Simulation summary

- MgGaAlSeSTe$_2$ (P1), (010) biaxial strain, ε = +1%: HISS calculated electronic band gap 3.0 eV
- ZnTe (F-43m), +1.6% uniaxial strain along [111]: DD-r2SCANH calculated electronic band gap 2.4 eV [expt.: unstrained ZnTe (cubic, F-43m): band gap = 2.28 eV (300 K, direct)]
- K$_2$PtH$_4$ (I4/mmm): r²SCAN calculated min. direct gap 3.035 eV
- BaGa$_2$Te$_4$ (P4/nbm): GGA-PBEsol VRH shear modulus G 13.58 GPa, Young's modulus E in the Hill approximation 34.37 GPa, elastic stiffness c11 38.70 GPa, elastic stiffness c12 15.40 GPa, elastic stiffness c13 14.16 GPa
- Cu$_3$Ag (I4/mmm): r²SCAN N(E) within ~0.2 eV of E$_F$ 0.282 states/eV per atom, ⟨v$_F$⟩ 11.51 10⁵ m/s
- TiTaW4 (Cmmm): r²SCAN N(E) within ~0.2 eV of E$_F$ 0.664 states/eV per atom
- LiTiRhPb (F$\bar{4}$3m): rSCAN average volume per atom 16 Å3/atom
- SnZrI$_5$Cl (P1): r²SCAN incompressibility 13 GPa
- CoMn$_2$Ni (P4/mmm): PBEsol+DMFT (remark: not the ground state) largest paramagnetic-state d-shell local moment at long times 1.520 μ_B, instantaneous d-shell moment (maximum over sites) 2.474 μ_B, quasiparticle mass renormalization 2.710
- SnTe (Cmc2$_1$): HSE calculated min. direct gap 1.081 eV [expt.: SnTe (Fm-3m): band gap = 0.18 eV]
- CdI2-type PdTe$_2$, uniaxially strained by -0.75% along [0001]: HSE (remark: without LO-TO splitting) highest optical phonon frequency at Γ 187 cm-1
- RbScS$_2$ (P$\bar{3}$m1): MS2 calculated min. direct gap 2.643 eV
- CdZn$_7$Te$_8$ (P3m1): PET-MAD-S 1.6+D3(BJ) (machine-learned potential) average volume per atom 29 Å3/atom
- half-Heusler ErPtBi, (001) biaxial strain, ε$_∥$ = +2%, ε$_⊥$ = 0: GGA-PBEsol (remark: doubtful) N(E) within ~0.2 eV of E$_F$ 2.813 states/eV per atom, E(ε) − E(0) 12.28 meV atom⁻¹
- Cs$_2$NaLiSe$_2$ (P$\bar{4}$m2): r²SCAN average volume per atom 32 Å3/atom
- CrNbWN$_3$ (P3m1): r²SCAN (remark: not the ground state; doubtful) formation energy from the elements -0.6 eV/atom
- VPd (P4/mmm): r²SCAN (remark: without LO-TO splitting) highest optical phonon frequency at Γ 239 cm-1
- VRh$_3$ (Pm$\bar{3}$m): GGA-PBEsol calculated electronic band gap 0.0 eV
- Ga$_2$AlN$_2$P (Imm2), (001) biaxial strain, ε = +1.6%: HSE calculated min. direct gap 1.306 eV
- Ti$_3$Mo$_3$SnGe (R3): PET-MAD-S 1.6 (machine-learned potential) formation energy from the elements -0.3 eV/atom
- Ba2TiSnSe6 (Fm-3m): mBEEF formation energy from the elements -1.2 eV/atom
- Pd$_2$Tl$_3$ (P$\bar{3}$m1): r2SCAN+D3(BJ) N(E) within ~0.2 eV of E$_F$ 0.281 states/eV per atom
- Al$_3$P$_2$As (P3m1): LDA transverse acoustic velocity v$_T$ in polycrystalline form 3.950 km/s, Debye temperature derived from elastic moduli 476.0 K
- HfO$_2$ (Pca2$_1$), (100) biaxial strain, ε = +1%: r²SCAN (remark: without LO-TO splitting) highest optical phonon frequency at Γ 729 cm-1 [expt.: unstrained HfO2 (P21/c): highest zone-centre phonon = 773 cm⁻¹ (Raman scattering)]